First-principles data

Formula  Symmetry  System  Functional  Calculated band gap Eg [eV]  experiment
MoReS4  Pmmn  sheet, 2 layers  PBE  0.00  -
niobium monophosphide(110)  I41md, #109  10.5 Å thick film  optB88-vdW  0.00  bulk NbP (non-centrosymmetric tetragonal, I41md): band gap = 0 eV (metallic, no gap)
alpha-wolfram(111)  -  15.6 Å thick film  RPBE  0.00  bulk W (Im-3m): band gap = 0 eV (a metal, no gap)
W2ReS6  Cm, #8  -  optB88-vdW  0.00  -
Na6O2BrI  P4/mmm  -  PBE  1.90  -
MoSeS  P-3m1  -  PBE  0.56  MoSeS (P3m1): band gap = 1.96 eV (film, 1 layer, 13 K, scanning tunnelling spectroscopy)
GeSb2Te4  R3m  sheet, 1 layer  LDA  0.32  -
NbWS2Se2  Cm  -  PBE+D3(BJ)  0.00  -